crystal, symmetry, experiment, method, formation energy from the elements [eV atom⁻¹]
α-lithium hexahydroaluminate, -, formation enthalpy -298.5 kJ/mol (least negative of the experimental literature values in a review), r2SCAN, -0.3
TiMgN2, Fd-3m, -, r2SCAN, -1.6